Computed values

Crystal & Symmetry & Method & Theoretical band gap [eV] & lab value \\
\hline
BiScO3 & Pnma & HSE06 hybrid DFT & 4.02 & - \\
Sc4Ni3 & C2/m & r2SCAN meta-GGA & 0.00 & - \\
orthorhombic CoO2 & Pbcn & r2SCAN+U & 0.00 & - \\
orthorhombic Cm3PS2 & Immm & HSE06 hybrid DFT & 0.00 & - \\
monoclinic RuNiCaO6 & C2 & HSE06 hybrid DFT & 1.24 & - \\
trigonal BaSi4O9 & P321 & GW (G0W0 from r2SCAN) & 7.85 & - \\
BiIn2S4 & P4/nnc & HSE06 hybrid DFT & 2.70 & - \\
rhombohedral Cd2Sc2C & R-3m & r2SCAN meta-GGA & 0.00 & - \\
monoclinic CoLiPO4 & C2/c & HSE06 hybrid DFT & 4.61 & CoLiPO4 (Pnma): optical gap = 4.6 eV (powder, main absorption edge in diffuse reflectance) \\
cubic Pa3Tl4SbO12 & Im-3m & HSE06 hybrid DFT & 3.55 & - \\
monoclinic CaAg2Se2O6 & C2/m & HSE06 hybrid DFT & 3.60 & - \\
monoclinic AgYSrSe3 & P21/m & HSE06 hybrid DFT & 1.69 & - \\